First-principles data

- ThCr₂Si₂ [No. 139]: DFT-PBEsol unit cell dimension a 4.027 Å, c-axis lattice parameter 10.35 Å; vs measured: a = 4.043, c = 10.577 Å (ThCr2Si2 type, X-ray diffraction)
- L12 AgAu₃: PW91 formation enthalpy 0.0 eV atom⁻¹
- vanadium disulfide (VS₂) [No. 136], (100) surface plane, t_film = 14.2 Å: SevenNet-l3i5 (machine-learned potential) surface energy γ 0.0 J/m^2
- AsFe₂SbO₆ [No. 160]: DFT-PBE maximum spin magnetic moment on a single atom 3.774 μB
- ZrTiN2 [P4/mmm], (110) surface, 8.9 Å film: DFT-PBE vacuum work function 2.4 eV
- TiNbMn₃Fe [No. 36]: DFT (LDA) calculated energy band gap 0.0 eV
- InGa2Al2Sb2As3 [Cm]: DFT (LDA) formation enthalpy -0.3 eV atom⁻¹
- Sc2AlN3 [P21/m], neutral Sc-on-Al antisite, 24-atom cell, from the pure elements: MACE-MPA-0 (machine-learned potential) formation energy -1.8 eV
- Bi2InSbS2Te4, Mg substituting for Bi (site 2 of 2) in a sheet, 1 in 4: r²SCAN+rVV10 (remark: doubtful: it includes the strain energy of another functional's geometry) substitutional energy -0.7 eV
- In₂AsN [No. 123]: DFT-PBEsol mass density 7.372 g/cm3, mean nearest-neighbour distance 2.614 Å, average distance between N and its 6 nearest neighbours 2.618 Å, average distance between As and its 6 nearest neighbours 2.618 Å
- HfNbCN [No. 156], S_N defect, 1 out of 9: DFT-PBEsol unit cell dimension a 3.119 Å, c-axis lattice parameter 5.456 Å, doped-site bond distance d_avg, averaged over the 6 nearest neighbours 2.395 Å, relative change in mean atomic volume 2.536 %
- ReAg₂Cl₆ [No. 148], two-dimensional (2D) nanosheet, 2-layer: SCAN calculated energy band gap 1.5 eV
- Sn₂Si₆Ge₅C₃ [No. 5]: MACE-MPA-0 (machine-learned potential) (remark: doubtful: it relaxed to a cell whose proportions differ from the given one's by over 8%) average volume per atom 18 A^3/atom
- CsKAgBiI₄Br₂ [No. 119]: WC calculated energy band gap 0.7 eV
- Ti₂Zn₅Rh [No. 139]: DFT-PBEsol density of electronic states g(E) within roughly 0.4 eV on either side of the Fermi level 0.800 states/eV per atom
- SnGeSb4Se8, sheet: DFT-PBEsol valence band maximum below the vacuum level 5.1 eV
- PdNiGe2 [Pmc21]: DFT-PBEsol density of electronic states g(E) within roughly 0.2 eV on either side of the Fermi level 0.299 states/eV per atom
- TaNb3C4 [Pmm2], Ti substituting for Ta, 1 in 4: DFT-PBEsol unit cell dimension a 3.115 Å, unit-cell parameter b 10.66 Å, c-axis lattice parameter 5.396 Å, doped-site bond distance d_avg, averaged over the 6 nearest neighbours 2.217 Å, relative change in mean atomic volume -0.506 %
- lithium gallium selenide (LiGaSe₂) [No. 160], (11-20) surface plane, t_film = 10.1 Å: DFT-PBE calculated Eg^dir 1.020 eV; vs measured: bulk LiGaSe2 (Pna21): band gap 3.13 eV (295 K, optical transmittance)
- Ti₅MoN₆ [No. 12]: PET-OMat-S (machine-learned potential) average volume per atom 10 A^3/atom
- Mg₂GaVP₄ [No. 82]: DFT (LDA) calculated gap between the highest occupied and lowest unoccupied levels 0.000 eV
- (010) AuCuIn₈ surface [No. 21], t_film = 6.0 Å: DFT-PBE vacuum work function 4.1 eV
- (001) Co₃NiSi₄ surface [No. 4], t_film = 8.9 Å: DFT-PBEsol vacuum work function 4.7 eV
- Ga₃AlAs₄ [No. 160], V_Al× defect, 32-atom host supercell: DFT-PBEsol mean outward relaxation of the nearest neighbours around the defect -0.204 Å, largest atomic shift in the host crystal 0.279 Å
- aluminum (Al), (0001)-oriented slab, thickness ~12 Å, Co replacing the outermost Al atoms: DFT (r2SCAN) (remark: doubtful) density of electronic states g(E) within roughly 0.2 eV on either side of the Fermi level 0.527 states/eV per atom
- rock-salt aluminum phosphide: DFT-PBE density of electronic states g(E) within roughly 0.4 eV on either side of the Fermi level 0.322 states/eV per atom
- (10-10) wurtzite zinc sulfide surface, t_film = 6.7 Å: DFT-PBE surface energy γ 0.4 J/m^2
- NaFeAs [P4/nmm], neutral Na vacancy, 24-atom cell, from the pure elements: DFT (LDA) formation energy 1.0 eV
- nickel metaphosphate (NiP₂O₆) [No. 162], (11-20) surface plane, t_film = 6.7 Å: DFT (r2SCAN) (remark: not the ground state) electron affinity χ 5.4 eV
- PtPdSe2S2 [P21/c], (001) surface, 8.4 Å film: DFT (LDA) valence band maximum below the vacuum level 5.0 eV
- Ge₅SiN₈ [No. 166]: DFT (LDA) calculated widest DOS gap near the Fermi level EF 2.023 eV, calculated gap between the highest occupied and lowest unoccupied levels 2.023 eV
- Sc₃In₂N₅ [No. 12]: DFT (r2SCAN) min. optical phonon freq. at Γ (imag. as negative) 117.5 cm-1